Task: estimate the PBE result for L12 ScPd3 in Pm-3m.
Answer: volume 16.1 Å³/atom
When ScPd3 (Pm-3m) is measured, the volume is 15.63 Å³/atom (diffraction).

Q: What does PBE give for NdNiSn in Pnma?
A: The volume is 21.9 Å³/atom.
In experiments on it, the volume is 21.29 Å³/atom (diffraction).

Task: estimate the PBE+U result for Na2NiP2O7 in C2/c.
Answer: volume 13.4 Å³/atom

Task: estimate the GFN1-xTB (tight binding) result for SiSn in Fmmm (-2.4% equibiaxial strain in (010)) (remark: doubtful: it relaxed to a cell whose proportions differ from the given one's by over 8%).
Answer: volume 27.2 Å³/atom

Q: What does SevenNet-0 (machine-learned potential) give for Ti2Si3C5 in P3m1 (under 20 GPa pressure)?
A: The volume is 10.6 Å³/atom.

Task: estimate the rev-vdW-DF2 result for WC-type NbN (+0.75% equibiaxial strain in (0001)).
Answer: volume 11.0 Å³/atom
In experiments on unstrained NbN (P-6m2), the volume is 10.44 Å³/atom (diffraction).

Q: What does PET-MAD-S 1.6 (machine-learned potential) give for CuScSe2 in I41/amd?
A: The volume is 20.1 Å³/atom.

Task: estimate the PBE result for Li4CaCdGe2 in R-3m.
Answer: volume 18.1 Å³/atom

Task: estimate the PBEsol result for GeCPb6 in Cm.
Answer: volume 27.4 Å³/atom

Task: estimate the PET-OMat-S (machine-learned potential) result for Ga3As2N5 in I-4m2.
Answer: volume 13.4 Å³/atom

Q: What does MACE-MPA-0 (machine-learned potential) give for ZrSe2 in Pca21?
A: The volume is 23.4 Å³/atom.

Q: What does PBEsol give for CuSbF4 in Cmmm?
A: The volume is 14.7 Å³/atom.

Task: estimate the PBE result for HfMoO5 in Pm (uniaxial strain ε = -3% along [100]).
Answer: volume 13.7 Å³/atom

Q: What does PET-OMat-S+D3(BJ) (machine-learned potential) give for Ba4CaO5 in I4/mmm (+1.6% biaxial strain in the (100) plane)?
A: The volume is 20.7 Å³/atom.

Task: estimate the LDA result for MgZnF4 in Cmmm (+1.6% uniaxial strain along [010]).
Answer: volume 10.8 Å³/atom

Task: estimate the CHGNet 0.3.0 (machine-learned potential) result for CdInTeSe in P4/mmm.
Answer: volume 28.1 Å³/atom

Q: What does PBEsol give for Sn5SeTe4 in I4/mmm?
A: The volume is 30.2 Å³/atom.

Q: What does PET-MAD-S 1.6 (machine-learned potential) give for Sc3Ga5BAl3N12 in P31m?
A: The volume is 11.3 Å³/atom.

Task: estimate the PBE+D3(BJ) result for ReSTe in R3m.
Answer: volume 20.1 Å³/atom
Experimentally, ReSTe (F-43m) has a volume of 21.11 Å³/atom (296 K, diffraction).

Task: estimate the PBEsol result for TiMo4Cr3N8 in P3m1 (at 2 GPa).
Answer: volume 9.0 Å³/atom

Q: What does LDA give for laurionite (HPbOCl)?
A: The volume is 16.1 Å³/atom.
As measured, it has a volume of 17.33 Å³/atom (diffraction).

Q: What does PBE+D3(BJ) give for trigonal Te in P3121 (-2% biaxial strain in the (0001) plane)?
A: The volume is 31.0 Å³/atom.
Experimentally, unstrained Te (P3121) has a volume of 34.00 Å³/atom (diffraction).

Q: What does PBEsol give for InGa2PAs2 in Imm2 (-1% biaxial strain in the (001) plane)?
A: The volume is 23.3 Å³/atom.

Task: estimate the MACE-MPA-0 (machine-learned potential) result for Cu3Si in P-6m2.
Answer: volume 12.3 Å³/atom